First-principles data

DD-RSH-CAM gives BSiSbN<sub>4</sub> [R3] a calculated minimum direct band gap of 5.293 eV.
r²SCAN+D3(BJ) predicts that Cd<sub>3</sub>STe<sub>2</sub> [Cmc2<sub>1</sub>] has a calculated minimum direct band gap of 1.306 eV.
B3LYP gives NaGaAs [C2/m] (-2% (001) biaxial strain) a calculated minimum direct band gap of 1.350 eV, an energy difference ΔE with respect to the unstrained lattice of 4.459 meV atom⁻¹ and a mean in-plane normal stress in the tension-positive convention of -1.517 GPa.
TASK gives ScI3 [R-3] (-1.5% biaxial strain in the (0001) plane) a calculated minimum direct band gap of 3.026 eV.
rev-vdW-DF2 predicts that LiIn<sub>2</sub>SbTe<sub>2</sub> [I-4m2] has a calculated minimum direct band gap of 0.209 eV.
optB88-vdW predicts that Mg5CdS2Se4 [P1] has a calculated minimum direct band gap of 2.368 eV.
DD-PBE0 gives BaH2 [Pnma] a calculated minimum direct band gap of 4.989 eV.
HSE06 predicts that SrClBr [R-3m] (+1% biaxial strain parallel to (11-20), zero out-of-plane strain) has a calculated minimum direct band gap of 6.116 eV.
B3LYP gives BaSrTe2 [R3m] a calculated minimum direct band gap of 3.380 eV.
PBE0 predicts that CdZn4Se4Te [Imm2] has a calculated minimum direct band gap of 2.288 eV.
HSE06 gives Sr3CaH8 [I4/mmm] a calculated minimum direct band gap of 1.607 eV.
HSE06 gives HgAl2PbBr4 [C2/m] (on the lattice of HgTl2PbBr4) (remark: doubtful) a calculated minimum direct band gap of 0.720 eV.
HISS gives TlAlSSe [Pm] a calculated minimum direct band gap of 1.135 eV.
HSE06 predicts that Sc<sub>3</sub>In<sub>3</sub>GaN<sub>7</sub> [R3m] (+1% (0001) biaxial strain) has a calculated minimum direct band gap of 2.070 eV.
PBEsol predicts that BeCdSSe [Pmc2<sub>1</sub>] has a calculated minimum direct band gap of 1.915 eV.
Experiment gives CdZn3Se4 (alloy, F-43m) a band gap of 2.46 eV (film, 15 K, photoluminescence). HISS+SOC gives CdZn<sub>3</sub>Se<sub>4</sub> [P3m1] a calculated minimum direct band gap of 2.159 eV.
r²SCANh predicts that Sr<sub>2</sub>AsCl [R-3m] (+3% biaxial strain parallel to (0001), zero out-of-plane strain) has a calculated minimum direct band gap of 2.188 eV.
HSE06 gives La<sub>2</sub>Zn<sub>2</sub>PSbO<sub>2</sub> [P4mm] (uniaxial strain ε = +1.5% along [100]) a calculated minimum direct band gap of 0.719 eV.
r²SCAN gives TaNbBi<sub>2</sub>O<sub>10</sub> [Amm2] a calculated minimum direct band gap of 2.006 eV.
HSE06 predicts that Rb<sub>2</sub>Cu<sub>2</sub>SSe [Amm2] has a calculated minimum direct band gap of 2.720 eV.
Experimentally, unstrained Mg2SiO4 (forsterite, Pnma) has a band gap of 8.8 eV. HSE12 gives magnesium orthosilicate (Mg<sub>2</sub>SiO<sub>4</sub>) [P-3m1] (uniaxial strain ε = +2.4% along [1-100]) a calculated minimum direct band gap of 7.118 eV.
optB88-vdW gives PbCd2SSe2 [P-3m1] (on the lattice of PbSn2SSe2) a calculated minimum direct band gap of 0.687 eV.
GW (G0W0 from r²SCAN) predicts that CaBeZn<sub>2</sub>O<sub>4</sub> [I-42m] has a calculated minimum direct band gap of 4.228 eV.
LDA gives ScTl2InCl6 [R3] (-1.5% uniaxial strain along [1-100]) a calculated minimum direct band gap of 2.563 eV.